Computed values

TaV₂C₂ (space group R3̄m), (112̄0) in-plane biaxial strain of +1.6% by GGA-PBEsol → cell volume per atom 11.2 Å^3/atom
GeAsSe (space group Pnna) by PET-MAD-S 1.6+D3(BJ) (machine-learned potential) → cell volume per atom 25.7 Å^3/atom [experiment: volume 24.94 Å³/atom (diffraction)]
CaGa₂Se₂Te₂ (space group Cccm) by HSE → m_e* 0.33 m₀
Ba₂PtNiSb₂ (space group P6̄m2) by optB86b-vdW+SOC → near-Fermi-level density of states (DOS, window half-width ≈ 0.2 eV) 0.933 states/eV per atom, maximum spin magnetic moment on a single atom 0.149 Bohr magnetons, maximum absolute m_orb over all atomic sites 0.023 Bohr magnetons
NaZrPO₅ (space group C2/c) by DD-r2SCANH → calculated electronic band gap 7.44 eV
PtCuGaIn (space group F4̄3m) by HSE → cell volume per atom 16.0 Å^3/atom
Ti₄V₅ (space group I4/mmm) by GGA-PBEsol → ΔH_f 0.08 eV atom⁻¹
Sr2SnH8 (space group C2/m) by HSE → calculated E_g^dir 3.572 eV, orientationally averaged effective hole mass (harmonic average) 4.472 m₀, median optical transition energy 7.406 eV
Cu₇Sn₃ (space group C2/m), in the Ni₇Sn₃ lattice by GGA-PBEsol → near-Fermi-level density of states (DOS, window half-width ≈ 0.2 eV) 0.277 states/eV per atom
LaPdSb₂ (space group P4/nmm), in the UPdSb₂ lattice by r²SCAN → calculated electronic band gap 0.00 eV
ordered W₀.₅Mo₀.₅O₃, sheet, in-plane ε_xx = ε_yy = +0.8% by HSE12s → calculated E_g^dir 4.199 eV, orientationally averaged effective hole mass (harmonic average) 1.084 m₀, strain energy per atom 1.206 meV/atom, mean normal membrane stress (tension positive) 1.681 N/m
Ca₄Ti₃O₁₀ (space group I4/mmm) by rigid-ion Morse (force field) → min. optical phonon freq. at Γ (imag. as negative) 87.96 cm⁻¹